Formula	Space group	Case	Theory	Result	lab value
Ag₂Nb₄O₁₁	Cc, No. 9	gap: HSE06, wavelength: 2000, pitch: 900, height: 1000	r2SCAN with the gap of HSE06, with independent particles	refractive index n of the film at 2000 nm 2.35; film k at 2000 nm 0.00	-
PdSbAs	Pmn2₁, No. 31	-	r2SCAN+rVV10, harmonic	1D u_rms(Sb) at 298 K (r2SCAN+rVV10) 0.082 Å	-
Mg₃Nb₂O₈	Cmce, No. 64	-	PBE0	calculated Eg 7.0 eV	-
gallite (copper thiogallate)	-	-	B3LYP	volume per atom 20 Å³ per atom	volume = 18.72 Å³/atom (diffraction)
ordered LiTa₀.₂₅Nb₀.₇₅O₃	R3, No. 146	-	hybrid DFT (HSE06)	E_f -2.7 eV per atom	-
KSrNb₂O₆F	Immm, No. 71	-	DFT (r2SCAN)	E_f -3.1 eV per atom	-
Cu₂MgIn₂S₅(3 1 2) surface	Cm, No. 8	-	DFT (r2SCAN)	E_surf 0.6 J m⁻²	-
AcPd2Bi2	P21/m	-	the Boltzmann equation for a metal (on r2SCAN's electron-phonon coupling, with PBEsol's spin-orbit correction)	conduction-electron mean free path at 300 K calculated with r2SCAN plus any correction for spin-orbit interaction 4.0 nm; ρph(300 K) 75.41 μΩ·cm; r2SCAN square-wire resistivity ρ (w = 8 nm, T = 300 K, any SOC correction included) 79.7 μΩ·cm; τ_Drude (300 K, r2SCAN, SOC-corrected where applicable) 7.5 fs; resistivity anisotropy ρ_max/ρ_min (r2SCAN, with any spin-orbit correction) 2.34; phonon-limited resistivity at 300 K along the most conductive direction (r2SCAN, with any spin-orbit correction) 56.59 μΩ·cm	-
RbAu₄Sb₄	P4₂/nmc, No. 137	-	r2SCAN+rVV10	net spin moment 0.0 Bohr magnetons per atom	-
MgRh₃H	Pm3̄m, No. 221	-	anisotropic Eliashberg theory in r2SCAN	superconducting transition temperature from anisotropic Eliashberg theory in r2SCAN, including any correction for spin-orbit coupling 0.0 K	-
Ga₄Se₃	Pnnm, No. 58	-	Boltzmann equation in r2SCAN+rVV10	wave-like tunneling fraction of the lattice thermal conductivity at 300 K from the Boltzmann transport equation with r2SCAN 13.00 %; r2SCAN Boltzmann-equation mean phonon linewidth relative to frequency at 300 K 3.00 %; r2SCAN BTE lattice thermal conductivity at 300 K, averaged over x, y and z 1.32 W/(m K)	-
defect chalcopyrite CdAl2Te4	I-4	-	HSEsol	calculated minimum direct band gap 2.54 eV; calculated band gap including spin-orbit coupling 2.24 eV; density 5.05 g/cc; energy above the lowest-energy combination of other phases -24 meV per atom	density = 5.1 g/cm³ (defect chalcopyrite, structure uncertain)
Hf₃AlN(1 3 0) surface	Cmcm, No. 63	-	r2SCAN+rVV10	workfunction 4.0 eV	-
PdTeIBr	P1̄, No. 2	-	rev-vdW-DF2	density 6.44 g/cc; energy above the lowest-energy combination of other phases -9 meV per atom	-
Sb₃AsTe₆	P2₁/m, No. 11	-	r2SCAN+D4	volume per atom 34 Å³ per atom	-
Ir₃Au₂(011̄5) surface	R3̄m, No. 166	-	DFT (r2SCAN)	E_surf 1.5 J m⁻²	-
Mg₃GaN	Pm3̄m, No. 221	-	DFT (r2SCAN)	E_f -0.5 eV per atom	-
MgAl₂SiN₄	I4̄2m, No. 121	-	hybrid DFT (HSE06)	E_f -1.3 eV per atom	-
La5SbTe4	I4/m	-	r2SCAN+rVV10	net spin moment 0.0 Bohr magnetons per atom	-
silicon(IV) sulfide (SiS₂)	P6₃mc, No. 186	-	HSE06+D3	calculated minimum direct band gap 2.74 eV; density 2.97 g/cc; energy above the lowest-energy combination of other phases 40 meV per atom	SiS2 (orthorhombic, Ibam): density = 2.04 g/cm³
Sr4Nb3O10	I4/mmm	double counting: following, kelvin: 600	r2SCAN+DMFT at 600 K	proportion of states on the magnetic ions at the poorer edge of the DMFT band gap, defined as 0 if the gap is absent or set by a broad band 0.00 %	-
Nb₂Co(3 2 1) surface	I4/mcm, No. 140	non-spin-polarized	DFT (r2SCAN)	workfunction 4.1 eV	-
Sc₆SbSe₄	Cmcm, No. 63	gap: HSE06, wavelength: 365, period: 100, width: 30, height: 150	PBEsol, with independent particles	refractive index n of the film at 365 nm 2.49; film k at 365 nm 1.42	-
Cd2GeS4	I-42m	-	r2SCAN+rVV10	volume per atom 25 Å³ per atom	-